formula; symmetry; system; functional; result; lab value
CsKSbH; P3m1; -; PBEsol+SOC; calculated minimum direct band gap 0.917 eV; -
Ga2S3; Imm2; +1% biaxial strain parallel to (001), zero out-of-plane strain; GW (G₀W₀@r2SCAN); calculated minimum direct band gap 3.155 eV; unstrained Ga2S3 (monoclinic, Cc): band gap 3.05 eV (single crystal, 300 K, thermoreflectance)
CsSnFBr2; P2_1/m; under 6 GPa pressure; BEEF-vdW; calculated minimum direct band gap 2.917 eV; -
SrBaPCl; P3m1; -; LDA; calculated minimum direct band gap 1.479 eV; -
K2CN2; C2/m; -; r²SCAN; calculated minimum direct band gap 3.885 eV; -
MgCdZn2S4; P-42m; +1% biaxial strain in the (001) plane; GGA-PBEsol; calculated minimum direct band gap 1.943 eV; -
AsNO; P-4; using the PNO cell parameters; sX-LDA; calculated minimum direct band gap 3.658 eV; -
K3Cu3P2; R-3m; -; r2SCAN+D4; calculated minimum direct band gap 1.488 eV; -
GaBAs2; P-4m2; -; PBE0-1/3; calculated minimum direct band gap 2.610 eV; -
Rb2SiP2; Ibam; -; r2SCAN0; calculated minimum direct band gap 3.436 eV; -
Sr4SbPBr2; I-4m2; -; DD-PBE0; calculated minimum direct band gap 2.214 eV; -
rocksalt InN; Fm-3m; ε_[110] = -3%, uniaxial; HSE; "calculated minimum direct band gap 1.986 eV; elastic strain energy 11.14 meV per atom; uniaxial stress σ (positive in tension) -9.760 GPa"; unstrained InN (P63mc): band gap 0.7 eV (300 K, direct)
AlCl2I; C2/m; using the GaCl2I cell parameters; GLLB-SC; calculated minimum direct band gap 6.647 eV; -
Cs3KLi2P2; Pm; +1.12% shear strain between [001] and [010]; GGA-PBEsol; calculated minimum direct band gap 1.039 eV; -
wurtzite ZnTe; P63mc; -1.5% uniaxial strain along [11-20]; GLLB-SC; calculated minimum direct band gap 1.924 eV; ZnTe (P63mc): band gap 2.3 eV (nanostructure, micro-photoluminescence of single nanowires at room temperature)
BePb3S2Te2; R3m; -; HSEsol; "calculated minimum direct band gap 1.182 eV; hole eff. mass (directional harmonic avg.) 0.561 mₑ"; -
Ca2STe; P4/mmm; -; vdW-DF-C09; calculated minimum direct band gap 1.778 eV; -
CsRb2InBr3Cl; Pm; +1.6% biaxial strain in the (001) plane, other dimensions held; HSE; calculated minimum direct band gap 4.224 eV; -
C2HgN2S2; C2/m; -; DD-RSH-CAM; calculated minimum direct band gap 4.901 eV; -
Ti4Ni4In2SbAs; I-4; -; LDA; calculated minimum direct band gap 0.490 eV; -
Cs4TlI4Cl; I4; -; GGA-PBEsol; calculated minimum direct band gap 3.744 eV; -
Ga2SeS; P3m1; ε_[1-100] = +1%, uniaxial; r2SCAN+D4; calculated minimum direct band gap 1.700 eV; -
H; Pa-3; under 4 GPa pressure; QSGW; calculated minimum direct band gap 15.93 eV; H2 (solid, P63/mmc) at ambient pressure: optical gap 11.1 eV (solid hydrogen, absorption edge, approximate)
B3NP2; Imm2; ε_[010] = +3%, uniaxial; HSE; calculated minimum direct band gap 1.858 eV; -